Ag2ZnP2O7 (P42/mnm): theory against experiment

### Volume
| source | value | notes |
|---|---|---|
| DFT-r2SCAN | 13.09 Å³/atom | calculated |
| expt. | 13.11 Å³/atom | diffraction |